Computed values

| Formula | Symmetry | System | Theory | Remark | Result | expt. |
|---|---|---|---|---|---|---|
| MnP-type platinum monosilicide | - | (010) surface, 5.4 Å thick | DFT-PBEsol | - | work function 4.88 eV | PtSi (Pnma): work function = 5.4 eV (300 K) |
| NiSi | Pmmn | (010) surface, 16.4 Å film | DFT (r2SCAN) | - | computed electronic band gap 0.00 eV | bulk NiSi (Pnma): band gap = 0 eV (metallic, no gap) |
| orthorhombic K2AgBi intermetallic | Cmcm, orthorhombic | - | RPBE | - | computed maximum gap around the Fermi energy 0.837 eV; computed highest occupied to lowest unoccupied eigenvalue gap 0.837 eV | - |
| PbCdTe2 | R-3m | - | MACE-MPA-0 (machine-learned potential) | - | lowest q = 0 optical phonon frequency ν_opt (minus sign if imaginary) 34.61 cm⁻¹ | - |
| orthorhombic TaW intermetallic | Cmmm, orthorhombic | - | RPBE | doubtful: it includes the strain energy of another functional's geometry | formation energy per atom -0.04 eV atom⁻¹ | - |
| alpha-quartz silicon(IV) oxide | P3221, trigonal | (0001) surface, 11.0 Å thick | DFT-PBE | - | computed Eg^dir 3.680 eV | bulk SiO2 (P42/mnm): optical gap = 8.75 eV (single crystal, 290 K, optical absorption threshold) |
| trigonal Si4Ge3Sn | P3m1, trigonal | neutral point defect v_Si (site 4 of 4), 32-site supercell | DFT-PBEsol | - | mean outward NN displacement Δr around the defect -0.168 angstrom; largest displacement magnitude among host-lattice atoms 0.475 angstrom | - |
| monoclinic Bi4Sb2Te9 | C2/m, monoclinic | - | PBE+D3(BJ) | - | formation energy per atom -0.19 eV atom⁻¹ | - |
| VSn3S8 | P-3m1 | sheet, 1 layer | DFT (LDA) | doubtful: the cell's symmetry or starting geometry may have kept it from a lower structure | DOS within ~0.2 eV of EF 0.348 states/eV per atom | - |
| tetragonal Ti2Hf4SiGeO16 | P-4m2, tetragonal | neutral point defect v_O (site 2 of 4), 24-site supercell | DFT-PBEsol | - | largest displacement magnitude among host-lattice atoms 0.146 angstrom | - |
| monoclinic Nb6BC3 | C2, monoclinic | neutral point defect B_C (next to 1 C and 8 Nb), 30-site supercell | DFT (r2SCAN) | - | mean outward NN displacement Δr around the defect -0.015 angstrom; largest displacement magnitude among host-lattice atoms 0.351 angstrom | - |
| WP2 | Cmc21 | (010) surface, 16.8 Å film | PET-MAD-S 1.6 (machine-learned potential) | - | surface energy σ 1.32 J/m2 | - |
| tetragonal strontium zirconium titanium oxide (Sr2ZrTiO6) | P4mm, tetragonal | - | B3LYP | - | computed electronic band gap 4.34 eV | - |
| rock-salt barium monoselenide | - | (110) surface, 11.6 Å thick | DFT (r2SCAN) | - | VBM depth below vacuum 3.91 eV | BaSe (cubic, Fm-3m): ionisation energy = 4.7 eV (298 K, photoelectric threshold) |
| cubic TaTi intermetallic | Pm-3m, cubic | - | DFT-PBEsol | - | DOS within ~0.4 eV of EF 1.830 states/eV per atom | - |
| NiB | Cmcm | - | DFT-PBE | doubtful: it includes the strain energy of another functional's geometry | formation energy per atom -0.24 eV atom⁻¹ | formation enthalpy = -46.4 kJ/mol (orthorhombic, 298 K) |
| rhombohedral iron platinum silicide (FePtSi4) | R-3m, rhombohedral | (11-20) surface, 7.6 Å thick | DFT-PBEsol | doubtful | work function 4.86 eV | - |
| tetragonal lanthanum nickel phosphide (LaNi2P2) | I4/mmm, tetragonal | - | DFT (LDA) | - | V/N 14.7 Å3/atom | volume = 15.47 Å³/atom (diffraction) |
| orthorhombic manganese vanadium oxide (MnVO4) | Cmmm, orthorhombic | (100) surface, 12.6 Å thick | DFT (r2SCAN) | - | magnetization M 0.67 μ_B/atom | - |
| calcite-type gallium orthoborate | - | - | HSE03 | - | computed maximum gap around the Fermi energy 5.921 eV; computed highest occupied to lowest unoccupied eigenvalue gap 5.921 eV | - |
| rhombohedral Ti3Hf2CN4 | R-3m, rhombohedral | point defect Zr_Hf, doped with 16.7% zirconium | DFT (r2SCAN) | - | unit-cell edge length a 3.114 angstrom; c 37.78 angstrom; average nearest-neighbor distance at the 6-coordinate dopant site 2.271 angstrom; volume change per atom 0.365 % | - |
| C40 niobium disilicide | - | (0001) surface, 4.4 Å thick | DFT-PBE | - | work function 4.48 eV | NbSi2 (P6222): work function = 4.18 eV (298 K) |
| skippenite (Bi2Se2Te) | R-3m, rhombohedral | two-dimensional structure, 2L | HSE06@PBE | - | computed electronic band gap 1.30 eV | bulk Bi2Se2Te (alloy, R-3m): band gap = 0.25 eV (ARPES at 10-80 K) |
| orthorhombic niobium nitride (Nb3N5) | Cmcm, orthorhombic | (001) surface, 10.3 Å thick | DFT-PBE | - | EA 3.86 eV | - |